Simulation summary

With r2SCAN meta-GGA, we obtain for ZrSc2Si2 in P4/mbm a formation enthalpy of -0.8 eV per atom.

Calculations on Mn2SrSbAs in I4mm with r2SCAN meta-GGA yield a formation enthalpy of -0.8 eV per atom.

Calculations on beta-aluminium hydride with r2SCAN meta-GGA yield a formation enthalpy of -0.1 eV per atom. Experimentally, AlH3 (Fd-3m) has a formation enthalpy of -7.99 kJ/mol, or -0.0207 eV per atom (by differential scanning calorimetry).

With r2SCAN+U, we obtain for TiMnBa2O6 in R-3m a formation enthalpy of -3.0 eV per atom.

Calculations on WHgRa2O6 in Fm-3m with r2SCANh yield a formation enthalpy of -2.3 eV per atom.

Calculations on Na3ZrF6 in C2/m with r2SCAN meta-GGA yield a formation enthalpy of -3.2 eV per atom.

Calculations on ZrCu2Be2Al in Cmmm with r2SCAN meta-GGA yield a formation enthalpy of -0.3 eV per atom.

Calculations on AuKBr3 in I4/mmm with r2SCAN+rVV10 yield a formation enthalpy of -0.9 eV per atom.

With r2SCAN meta-GGA, we obtain for CdBa2P2 in Cmc2_1 a formation enthalpy of -1.1 eV per atom.

With r2SCAN meta-GGA, we obtain for Ir5Ta4P5 in I-4 a formation enthalpy of -0.6 eV per atom.

Calculations on In2RbBr6 in P-4 with r2SCAN+rVV10 yield a formation enthalpy of -1.2 eV per atom.

With r2SCAN meta-GGA, we obtain for Mg2EuH6 in P4/mmm a formation enthalpy of -0.4 eV per atom.

With r2SCAN meta-GGA, we obtain for V2TaB2 in P4/mbm a formation enthalpy of -0.8 eV per atom.

With r2SCAN meta-GGA, we obtain for SnPtFe2 in I4/mmm a formation enthalpy of 0.0 eV per atom.

Calculations on UAlEu2O6 in Fm-3m with r2SCAN meta-GGA yield a formation enthalpy of -3.4 eV per atom.

With DFT (PBE), we obtain for NaOCN in Pnma a formation enthalpy of -0.9 eV per atom.

With r2SCAN meta-GGA, we obtain for CaMnPb in P-62m a formation enthalpy of -0.4 eV per atom.

Calculations on Ni4SiB in P-6 with DFT (PBEsol) yield a formation enthalpy of -0.5 eV per atom.

With r2SCAN+U, we obtain for Cr5Lu7O18 in P2_1/c a formation enthalpy of -3.3 eV per atom.

Calculations on Tl2MnSe4 in I-4c2 with r2SCAN meta-GGA yield a formation enthalpy of -0.4 eV per atom.

Calculations on Na2TeO3 in P21 with r2SCAN meta-GGA yield a formation enthalpy of -1.6 eV per atom. When Na2TeO3 (P21/c) is measured, the formation enthalpy is -1003 kJ/mol.

With r2SCAN meta-GGA, we obtain for beryllium silicate in Cmmm a formation enthalpy of -2.6 eV per atom. Experimentally, Be2SiO4 (trigonal, R-3) has a formation enthalpy of -2145 kJ/mol.

With r2SCANh, we obtain for NaZnP in P4/nmm a formation enthalpy of -0.5 eV per atom.

Calculations on stannite GaZn2CuSe4 in I-42m with r2SCAN meta-GGA yield a formation enthalpy of -0.7 eV per atom.